Crystal & Symmetry & System & Theory & Remark & Result \\
\hline
Sr$_6$CaSn(BO$_3$)$_6$ & R$\bar{3}$, No. 148 & - & r²SCAN & - & volume 13 Å3/atom \\
Cu2ZnSiSe4 & I-42m & - & r2SCAN+rVV10 & - & shear modulus 31 GPa; Young's modulus E 82 GPa \\
K$_2$Zn$_3$O$_4$ & C2/c, No. 15 & - & a hybrid's calculation of manganese's light (HSE06 ΔSCF on r2SCAN+U's structure, scaled to measurement) & relaxed in a mixed state, so perhaps too high & Mn²⁺ photoluminescence (PL) energy 1.38 eV \\
Pt$_8$Al & I4/mmm, No. 139 & (3 0 1) face & r²SCAN & - & specific surface energy 1.7 J m⁻² \\
GaBO3 & P3121 & neutral O vacancy & HSE06 & - & vacancy-induced change in total magnetic moment 0.00 Bohr magnetons \\
Na$_3$SI & Pnma, No. 62 & - & HSE06 & - & calculated smallest direct band-gap energy E$_g$,dir 3.56 eV \\
Rb$_2$TeSe$_4$ & C2/m, No. 12 & - & r2SCAN+rVV10 & - & volumetric mass density 4.57 g cm⁻³; formation energy with respect to competing phases -26 meV per atom; crystal binding energy relative to isolated atoms 2.89 eV per atom \\
Sr2HfO4 & P42/ncm & - & an optimally tuned hybrid with spin-orbit coupling & - & calculated electronic band gap 6.3 eV \\